compound	symmetry	experimental value	method	remark	result
rhombohedral CrBr3	-	-	PBE+U	the highest of several in any direction	longitudinal-optical (LO) phonon frequency at the Brillouin zone center 295 cm⁻¹
α-LiBO2	-	formation enthalpy = -1032.2 kJ/mol (298.15 K)	vdW-DF-cx	-	ΔE_f -2.4 eV atom⁻¹
Pd2ZrSn	Fm-3m	a = 6.561 Å (cubic MnCu2Al-type full Heusler, 300 K, powder XRD)	r2SCANh	-	cell length a 6.579 Å
K2Ce(PO4)2	I41/amd	-	HSEsol	-	ΔE_f -2.7 eV atom⁻¹